Calculated properties

[r²SCAN] FrAu3Se2 in P-3m1, Mg substituting for Au, 1 in 18: substitutional energy = 0.14 eV
[HSE06] Mg14YSn in P-6m2, no. 187, neutral Y-on-Mg antisite defect (next to 10 Mg and 2 Y), 32-atom supercell, elemental reference states (remark: doubtful: it includes the strain energy of another functional's geometry): E_f = 0.23 eV
[HSE12s] (010) SrAgAl2Si surface in Imm2, no. 44, 8.8 Å thick (remark: doubtful: it includes the strain energy of another functional's geometry): surface energy = 0.91 J/m2
[HSE06] MgZn7S5Se3 in Cm, no. 8, substitutional As impurity at the S site (site 3 of 5), sublattice concentration 1/10: computed energy gap between occupied and unoccupied states = 0.000 eV
[r2SCAN+D3(BJ)+SOC] (100) BaZn2AlSn surface in I4mm, no. 107, 6.9 Å thick: vacuum work function = 3.57 eV
[HSE06] Sr3TaN3 in Cmcm, no. 63: computed energy band gap = 1.69 eV
[SevenNet-l3i5 (machine-learned potential)] (001) CeRuSn surface in C2/m, no. 12, 14.4 Å thick: surface energy = 0.93 J/m2
[r²SCAN] Tl2PdClBr3 in Amm2, no. 38: computed max. energy gap near E_F = 1.066 eV, computed energy gap between occupied and unoccupied states = 0.955 eV
[r²SCAN] HfTiInN in P-3m1, neutral Ti-on-In antisite, 32-atom cell: D(E) averaged from about 0.4 eV below to about 0.4 eV above E_F = 0.500 states/eV per atom
[LDA] SrGa2Si2 in P-3m1: computed energy band gap = 0.00 eV
[mBEEF] Mg7TiH16 in Fm-3m, neutral Mg interstitial, 24-atom cell (remark: doubtful): spin polarization P close to the Fermi level = -28.35 %
[vdW-DF-cx] CaCuO2 in P4/mmm, Ta substituting for Ca, 1 in 8 (remark: doubtful: it includes the strain energy of another functional's geometry): substitutional energy = -0.24 eV
[r²SCAN] (10-10) Ti2Ge surface in P-62m, no. 189, 11.9 Å thick: mean nearest-neighbor separation = 2.600 Å, vertical distance between the film's topmost and bottommost nuclei = 10.34 Å, minimum atomic pair distance r_min = 2.531 Å
[SevenNet-0+D3(BJ) (machine-learned potential)] MgSiO3 perovskite, substitutional H impurity at the O site (4-fold site), sublattice concentration 1/24: substitutional energy = 5.37 eV
[r2SCAN+D3(BJ)+SOC] Mo4ReS8Se2 in Cm, no. 8, 2D sheet, 2-layer: vacuum work function = 4.20 eV
[r²SCAN] K2Na2SSe in P4mm, no. 99: unit cell dimension a = 4.654 Å, unit cell dimension c = 7.561 Å
[GGA-PBEsol] (010) WRuO4 surface in Cmmm, no. 65, 10.3 Å thick: vacuum work function = 5.25 eV
[r²SCAN] TaNbMoMn in F-43m, (110) surface, 11.0 Å film: mean nearest-neighbor separation = 2.675 Å, vertical distance between the film's topmost and bottommost nuclei = 8.925 Å, minimum atomic pair distance r_min = 2.617 Å
[DD-r2SCANH] beta-Li3PO4 in Pmn21: computed max. energy gap near E_F = 10.48 eV, computed energy gap between occupied and unoccupied states = 10.48 eV [experimental value: Li3PO4 (Pnma): optical gap = 8.16 eV (single crystal, 293 K, optical absorption edge at K = 100 cm-1)]
[GGA-PBEsol] Ti2TaNbC4 in I4/mmm, no. 139, neutral Ti vacancy, 32-atom simulation cell: D(E) averaged from about 0.4 eV below to about 0.4 eV above E_F = 0.291 states/eV per atom
[GGA-PBEsol] BaTlAs in P3m1, no. 156, substitutional Pt impurity at the Tl site, sublattice concentration 1/9 (remark: doubtful): substitutional energy = 0.17 eV
[PET-MAD-S 1.6+D3(BJ) (machine-learned potential)] In2Ga2S3Se3 in R3: isotropic shear modulus μ (Hill approximation) = 14.46 GPa, VRH-averaged elastic modulus E = 40.72 GPa, single-crystal elastic constant C11 = 115.2 GPa, single-crystal elastic constant C12 = 76.66 GPa, single-crystal elastic constant C13 = 43.90 GPa, single-crystal elastic constant C33 = 112.5 GPa
[optPBE-vdW] PtTa2Te5Se in Cm, no. 8 (remark: doubtful: it includes the strain energy of another functional's geometry): formation energy from the elements = -0.35 eV/atom
[PBEsol+DMFT] NbFeNi2 in I4/mmm, no. 139, substitutional Ta impurity at the Nb site, sublattice concentration 1/9: highest long-lived on-site d-electron moment in the paramagnetic (PM) phase = 1.291 μ_B, largest instantaneous d-shell magnetic moment = 2.092 μ_B
[WC] FeCo2Ni5 in Cmmm, no. 65: magnetic moment per atom = 1.13 μ_B/atom
[rVV10] HgSe in Pnma, no. 62, 2D sheet, 2-layer: hole conductivity effective mass (directional harmonic mean) = 0.163 m_0
[LDA] PbHfO3 in Ima2: V/N = 14.6 Å³/atom [experimental value: PbHfO3 (Pbam): volume = 14.10 Å³/atom (100 K, diffraction)]
[LDA] Y3Mn3S8 in R-3m, no. 166, neutral Y vacancy, 28-atom supercell, elemental reference states (remark: not the ground state; doubtful: it includes the strain energy of another functional's geometry): E_f = 7.82 eV
[r²SCAN] GaAl6As7 in R3, no. 146, neutral Al vacancy (site 2 of 2), 56-atom simulation cell: total spin moment m_s of the cell = 3 μ_B, max. atomic spin moment m_s = 0.332 μ_B
[vdW-DF2] CdSnO2 in P21/m, no. 11, substitutional Tl impurity at the Sn site (site 1 of 2), sublattice concentration 1/8: computed max. energy gap near E_F = 0.839 eV, computed energy gap between occupied and unoccupied states = 0.000 eV
[GGA-PBEsol] V3W3N4 in P4mm, neutral V vacancy (site 2 of 3), 40-atom cell, from the pure elements: E_f = 2.36 eV
[r²SCAN] SrFe2Se4 in I4/m, no. 87: magnetic moment per atom = 0.86 μ_B/atom